DFT results

tetragonal SrAl₂TiO₆ (strontium aluminum titanium oxide) in P4/mmm by PBEsol => density 4.832 g/cm^3, ⟨d_NN⟩ 1.961 Å, lattice parameter along the a axis 3.662 Å, c-axis length 7.314 Å, mean bond length between the Ti site and its 12 nearest neighbours 2.472 Å
trigonal CdZnS₂ (cadmium zinc sulfide) in P3m1 by PBEsol => density 4.601 g/cm^3, ⟨d_NN⟩ 2.371 Å, lattice parameter along the a axis 3.932 Å, c-axis length 6.519 Å, mean bond length between the S site and its 4 nearest neighbours 2.423 Å
WMoSe6 in P4mm by PBEsol => density 4.746 g/cm^3, ⟨d_NN⟩ 2.335 Å, lattice parameter along the a axis 6.616 Å, c-axis length 6.023 Å, average distance from the Se site to its first coordination shell 2.390 Å
tetragonal Cs₄TiSnCl₁₂ (cesium titanium tin chloride) in P4/mmm by PBEsol => density 3.473 g/cm^3, ⟨d_NN⟩ 2.664 Å, lattice parameter along the a axis 7.248 Å, c-axis length 10.22 Å, mean bond length between the Ti site and its 6 nearest neighbours 2.343 Å
Pb2BiNbO6 in P4/mmm by PBEsol => density 9.015 g/cm^3, ⟨d_NN⟩ 2.221 Å, lattice parameter along the a axis 4.217 Å, c-axis length 8.412 Å, mean bond length between the Pb site and its 12 nearest neighbours 2.981 Å
rhombohedral As₂RuFeO₆ in R3m by PBEsol (remark: doubtful) => density 5.190 g/cm^3, ⟨d_NN⟩ 1.866 Å, lattice parameter along the a axis 5.522 Å, c-axis length 14.64 Å, mean bond length between the As site and its 6 nearest neighbours 2.388 Å
orthorhombic intermetallic Ru₂RhAl₃ in Pmmm by PBE => density 7.901 g/cm^3, ⟨d_NN⟩ 2.594 Å, lattice parameter along the a axis 3.000 Å, b lattice parameter 4.247 Å, c-axis length 12.73 Å, mean bond length between the Rh site and its 8 nearest neighbours 2.602 Å
SrCd2As2 in P-3m1 by PBEsol => density 6.109 g/cm^3, ⟨d_NN⟩ 2.798 Å, lattice parameter along the a axis 4.443 Å, c-axis length 7.349 Å, mean bond length between the Sr site and its 6 nearest neighbours 3.151 Å; vs experiment: a = 4.46, c = 7.42 Å
cubic SrCaHfBiO₆ in F4̄3m by PBE => density 6.647 g/cm^3, ⟨d_NN⟩ 2.255 Å, lattice parameter along the a axis 8.484 Å, mean bond length between the Bi site and its 6 nearest neighbours 2.192 Å
trigonal TaMoSe₄ (tantalum molybdenum selenide) in P3̄m1 by PBE+D3(BJ) => density 7.978 g/cm^3, ⟨d_NN⟩ 2.562 Å, lattice parameter along the a axis 3.354 Å, c-axis length 25.34 Å, mean bond length between the Ta site and its 6 nearest neighbours 2.582 Å
tetragonal PbSn₄Se₅ (lead tin selenide) in I4/mmm by PBEsol => density 6.678 g/cm^3, ⟨d_NN⟩ 2.961 Å, lattice parameter along the a axis 4.231 Å, c-axis length 29.92 Å, mean bond length between the Se site and its 6 nearest neighbours 2.992 Å
hexagonal MnFeSb (manganese iron antimonide) in P6̄2m by r²SCAN => density 7.866 g/cm^3, ⟨d_NN⟩ 2.625 Å, lattice parameter along the a axis 7.049 Å, c-axis length 3.423 Å, mean bond length between the Sb site and its 9 nearest neighbours 2.685 Å
HfSiC2 in P63mc by PBEsol => density 7.399 g/cm^3, ⟨d_NN⟩ 1.964 Å, lattice parameter along the a axis 3.280 Å, c-axis length 11.11 Å, mean bond length between the Hf site and its 4 nearest neighbours 2.120 Å
tetragonal LuYSc₂O₆ (lutetium yttrium scandium oxide) in P4/mmm by PBE => density 5.860 g/cm^3, ⟨d_NN⟩ 2.162 Å, lattice parameter along the a axis 5.649 Å, c-axis length 3.994 Å, mean bond length between the Sc site and its 6 nearest neighbours 1.997 Å
tetragonal intermetallic ReMnAl₂Pb₂ in P4̄m2 by PBEsol => density 10.35 g/cm^3, ⟨d_NN⟩ 2.665 Å, lattice parameter along the a axis 4.256 Å, c-axis length 6.283 Å, mean bond length between the Pb site and its 10 nearest neighbours 3.017 Å
cubic Cd₃GaN (cadmium gallium nitride) in Pm3̄m by PBE => density 6.941 g/cm^3, ⟨d_NN⟩ 2.519 Å, lattice parameter along the a axis 4.653 Å, mean bond length between the Cd site and its 2 nearest neighbours 2.326 Å
rhombohedral PbHgSTe in R3m by PBE => density 6.552 g/cm^3, ⟨d_NN⟩ 2.810 Å, lattice parameter along the a axis 4.353 Å, c-axis length 26.29 Å, mean bond length between the Pb site and its 4 nearest neighbours 3.121 Å
monoclinic Th₂Sb₂SeO in P2₁/m, pressure: 3 GPa by r²SCAN => density 8.962 g/cm^3, ⟨d_NN⟩ 2.604 Å, mean bond length between the O site and its 5 nearest neighbours 2.681 Å
CuAu-I ordered InGaAs₂ by PBEsol => density 5.471 g/cm^3, ⟨d_NN⟩ 2.513 Å, lattice parameter along the a axis 4.146 Å, c-axis length 5.905 Å, mean bond length between the As site and its 4 nearest neighbours 2.547 Å
trigonal TiW₃Al₂C₂ (titanium tungsten aluminum carbide) in P3̄m1, P3̄m1 configuration, 0% heteroatomic pairs by PBEsol => density 10.68 g/cm^3, ⟨d_NN⟩ 2.272 Å, lattice parameter along the a axis 2.995 Å, c-axis length 27.13 Å
tetragonal CaCu₂P₂ (calcium copper phosphide) in I4/mmm by PBEsol => density 5.006 g/cm^3, ⟨d_NN⟩ 2.467 Å, lattice parameter along the a axis 3.962 Å, c-axis length 9.683 Å, mean bond length between the Ca site and its 16 nearest neighbours 3.078 Å
cubic BaF₂ in Fm3̄m by PBEsol => density 4.967 g/cm^3, ⟨d_NN⟩ 2.670 Å, lattice parameter along the a axis 6.166 Å, mean bond length between the Ba site and its 8 nearest neighbours 2.670 Å; vs experiment: density 4.83 g/cm³ (cubic, 298 K), a = 6.2 Å (298 K)
monoclinic Ga₃In₃As₂Sb₄ in Cm by PBEsol => density 5.601 g/cm^3, ⟨d_NN⟩ 2.601 Å, lattice parameter along the a axis 22.60 Å, b lattice parameter 4.365 Å, c-axis length 7.591 Å, interaxial angle β in the conventional cell 109.5 degrees
beta-Co by PBEsol => density 9.414 g/cm^3, ⟨d_NN⟩ 2.450 Å, lattice parameter along the a axis 3.464 Å, mean bond length between the Co site and its 12 nearest neighbours 2.450 Å; vs experiment: density 8.7 g/cm³ (β, 293 K), a = 3.545 Å (α, fcc, above 422 C)
monoclinic HfTi₂N₃ (hafnium titanium nitride) in C2/m by PBE => density 8.461 g/cm^3, ⟨d_NN⟩ 2.165 Å
orthorhombic MgPbO₃ (magnesium lead oxide) in Pnma, pressure: 5 GPa by r²SCAN => density 7.876 g/cm^3, ⟨d_NN⟩ 2.026 Å, shortest Pb nearest-neighbor distance 2.116 Å
cubic ScN by PBEsol => density 4.377 g/cm^3, ⟨d_NN⟩ 2.236 Å, lattice parameter along the a axis 4.473 Å, mean bond length between the Sc site and its 6 nearest neighbours 2.236 Å; vs experiment: density 4.21 g/cm³ (cubic, theoretical (fully dense) density), a = 4.5 Å (diffraction)
orthorhombic Ta₄Si₃Ge in Cmmm by LDA => density 11.84 g/cm^3, ⟨d_NN⟩ 2.573 Å, lattice parameter along the a axis 7.024 Å, b lattice parameter 9.310 Å, c-axis length 3.777 Å, mean bond length between the Ta site and its 12 nearest neighbours 2.831 Å
tetragonal Li₂MgSb (lithium magnesium antimonide) in P4/mmm by PBE => density 3.369 g/cm^3, ⟨d_NN⟩ 3.018 Å, lattice parameter along the a axis 4.268 Å, c-axis length 4.328 Å, mean bond length between the Sb site and its 12 nearest neighbours 3.032 Å
trigonal LaAgOS in P3m1 by PBE => density 5.450 g/cm^3, ⟨d_NN⟩ 2.427 Å, lattice parameter along the a axis 4.204 Å, c-axis length 5.870 Å, mean bond length between the S site and its 3 nearest neighbours 2.427 Å; vs experiment: LaAgOS (P4/nmm): density 6.3 g/cm³ (directly measured, not from X-ray cell, measured density)
tetragonal intermetallic WFeZn₂ in P4/mmm by PBEsol => density 11.41 g/cm^3, ⟨d_NN⟩ 2.610 Å, lattice parameter along the a axis 2.610 Å, c-axis length 7.916 Å, mean bond length between the W site and its 14 nearest neighbours 2.873 Å
hexagonal intermetallic PdBi in P6₃/mmc by PBE => density 11.27 g/cm^3, ⟨d_NN⟩ 2.877 Å, lattice parameter along the a axis 4.309 Å, c-axis length 5.777 Å, mean bond length between the Pd site and its 8 nearest neighbours 2.880 Å; vs experiment: density 11.88 g/cm³ (sobolevskite, X-ray density), a = 4.23, c = 5.69 Å (sobolevskite)